DFT-r2SCAN gives tetragonal Al2 Cu1 Ti2 (#107) ((001)-plane biaxial strain: -1%) a density of states within about 0.2 eV of the Fermi level of 0.619 states/eV per atom, an energy relative to the unstrained cell of 1.821 meV/atom and a mean in-plane stress, positive in tension of -1.647 GPa.
DFT-PBEsol predicts that orthorhombic S3 Sc4 (#65) ((001)-plane biaxial strain: -3%) has a density of states within about 0.2 eV of the Fermi level of 0.440 states/eV per atom, an energy relative to the unstrained cell of 20.52 meV/atom and a mean in-plane stress, positive in tension of -6.004 GPa.
DFT (LDA) gives cubic Co2 Mg1 Ta1 (#225) (using the MgTaIr₂ cell parameters) a density of states within about 0.2 eV of the Fermi level of 0.704 states/eV per atom, a mean Fermi velocity of 2.963 10⁵ m/s, a spin polarisation near the Fermi level of 32.75 % and a largest spin moment on one atom of 0.538 μB.
rSCAN gives antiperovskite Co₃CuN a density of states within about 0.2 eV of the Fermi level of 0.419 states/eV per atom, a spin polarisation near the Fermi level of -57.18 % and a largest spin moment on one atom of 1.657 μB.
DFT-PBEsol gives orthorhombic As2 Ga3 P1 (#71) (using the In₃PAs₂ cell parameters) a density of states within about 0.2 eV of the Fermi level of 0.637 states/eV per atom.
MS1 predicts that face-centered cubic Au (+2.4% axial strain along [110] at fixed cross-section) has a density of states within about 0.2 eV of the Fermi level of 0.285 states/eV per atom and a mean Fermi velocity of 13.42 10⁵ m/s.
v2-sregTM gives monoclinic Br1 Ca2 N2 (#15) ((010)-plane biaxial strain: +1%) (remark: doubtful: the average over energy may be far from the value at the Fermi level itself, and can even change the other way) a density of states within about 0.2 eV of the Fermi level of 0.389 states/eV per atom.
r²SCAN+SOC gives tetragonal Ag6 Al1 Cd1 (#123) a density of states within about 0.2 eV of the Fermi level of 0.293 states/eV per atom.
r²SCAN+SOC predicts that cubic Co3 Si1 (#221) has a density of states within about 0.2 eV of the Fermi level of 0.805 states/eV per atom, a largest spin moment on one atom of 1.558 μB and a largest orbital moment on one atom, in size of 0.055 μB.
DFT-PBEsol predicts that monoclinic C4 Hf1 Ta1 V2 (#12) (uniaxially strained by +4.5% along [100]) (remark: doubtful: the average over energy may be far from the value at the Fermi level itself, and can even change the other way) has a density of states within about 0.2 eV of the Fermi level of 0.387 states/eV per atom.
When unstrained Fe (Im-3m) is measured, the ordered moment is 2.2 μB (for Fe, neutron scattering) and the magnetic anisotropy constant is 0.048 MJ/m³ (298 K). DFT-PBEsol gives bcc Fe (uniaxially strained by -1.6% along [111]) a density of states within about 0.2 eV of the Fermi level of 0.947 states/eV per atom, a mean Fermi velocity of 4.202 10⁵ m/s, a spin polarisation near the Fermi level of 43.02 %, a largest spin moment on one atom of 2.063 μB, a magnetocrystalline anisotropy (positive for an easy axis) of -0.007 meV/atom and a magnetocrystalline anisotropy per volume (positive for an easy axis) of -0.100 MJ/m³.
DFT-r2SCAN predicts that tetragonal Si1 Ta1 Ti1 (#129) has a density of states within about 0.2 eV of the Fermi level of 0.506 states/eV per atom.
WC predicts that Ti3Ge (Pm-3n) has a density of states within about 0.2 eV of the Fermi level of 1.484 states/eV per atom.
SCAN predicts that hexagonal Sn1 Ti2 (#194) (remark: doubtful: the average over energy may be far from the value at the Fermi level itself, and can even change the other way) has a density of states within about 0.2 eV of the Fermi level of 0.508 states/eV per atom.
rMS-RPBEl gives TaFeAgO6 (P312) (on the lattice of TaRuAgO6) a density of states within about 0.2 eV of the Fermi level of 0.384 states/eV per atom, a spin polarisation near the Fermi level of 29.36 % and a largest spin moment on one atom of 2.376 μB.
LDA+SOC predicts that tetragonal Mn3 Nb2 Ti1 (#123) (uniaxially strained by +3.6% along [001]) (remark: doubtful: the average over energy may be far from the value at the Fermi level itself, and can even change the other way) has a density of states within about 0.2 eV of the Fermi level of 0.793 states/eV per atom.
OFR2 gives NbAg2 (P6/mmm) a density of states within about 0.2 eV of the Fermi level of 0.280 states/eV per atom and a mean Fermi velocity of 5.583 10⁵ m/s.
DFT-PBEsol gives B1 CdO ((110)-plane biaxial strain: +1%) a density of states within about 0.2 eV of the Fermi level of 0.237 states/eV per atom, a mean Fermi velocity of 2.247 10⁵ m/s, an energy relative to the unstrained cell of 1.489 meV/atom and a mean in-plane stress, positive in tension of 1.958 GPa.
DFT (LDA) predicts that tetragonal Co1 Ir1 Si1 (#129) has a density of states within about 0.2 eV of the Fermi level of 1.149 states/eV per atom.
DFT-r2SCAN gives Hf2TaVGe2 (Immm) a density of states within about 0.2 eV of the Fermi level of 0.415 states/eV per atom.
optB88-vdW predicts that MnFeGe (Pmmn) (+1.6% biaxial strain in the (001) plane) has a density of states within about 0.2 eV of the Fermi level of 0.585 states/eV per atom, a spin polarisation near the Fermi level of -43.11 % and a largest spin moment on one atom of 2.817 μB.
DFT-r2SCAN gives tetragonal Ba1 Ni1 Pb3 (#107) (using the BaNiSn₃ cell parameters) a density of states within about 0.2 eV of the Fermi level of 0.334 states/eV per atom.
DFT (LDA) gives B2 CoGa (#221) (+3.6% axial strain along [001] at fixed cross-section) a density of states within about 0.2 eV of the Fermi level of 0.611 states/eV per atom, a mean Fermi velocity of 2.922 10⁵ m/s, an energy relative to the unstrained cell of 9.691 meV/atom and a uniaxial stress, positive in tension of 7.487 GPa.
DFT-r2SCAN gives hexagonal C2 Fe4 Se1 Sn1 (#187) (using the V₄SnC₂Se cell parameters) a density of states within about 0.2 eV of the Fermi level of 0.640 states/eV per atom, a spin polarisation near the Fermi level of -35.29 % and a largest spin moment on one atom of 2.959 μB.
DFT-r2SCAN gives orthorhombic Co1 Ni1 Zn1 Zr1 (#22) ((110)-plane biaxial strain: -1.5%) a density of states within about 0.2 eV of the Fermi level of 0.610 states/eV per atom, a mean Fermi velocity of 3.454 10⁵ m/s, an energy relative to the unstrained cell of 4.389 meV/atom and a mean in-plane stress, positive in tension of -2.804 GPa.
SOGGA predicts that Hf5Al2N3 (R-3m) has a density of states within about 0.2 eV of the Fermi level of 0.332 states/eV per atom.
MS1 predicts that monoclinic Hf2 Re1 S3 Se3 (#8) has a density of states within about 0.2 eV of the Fermi level of 0.175 states/eV per atom.
GAM gives orthorhombic Al2 As1 In3 N4 (#44) ((001)-plane biaxial strain: +0.8%) a density of states within about 0.2 eV of the Fermi level of 0.088 states/eV per atom, an energy relative to the unstrained cell of 0.764 meV/atom and a mean in-plane stress, positive in tension of 1.126 GPa.
OFR2 predicts that V3NbAl2N2 (P3m1) (+3% biaxial strain in the (11-20) plane) has a density of states within about 0.2 eV of the Fermi level of 0.645 states/eV per atom.
HISS gives Ti2ZnGa3 (Cmmm) (-0.5% uniaxial strain along [100]) a density of states within about 0.2 eV of the Fermi level of 0.270 states/eV per atom.
N12 gives trigonal Co3 Fe1 Ni2 (#156) a density of states within about 0.2 eV of the Fermi level of 1.240 states/eV per atom, a spin polarisation near the Fermi level of -61.52 % and a largest spin moment on one atom of 2.208 μB.
DFT-PBEsol predicts that tetragonal Co2 Sn1 Zr2 (#127) has a density of states within about 0.2 eV of the Fermi level of 0.807 states/eV per atom.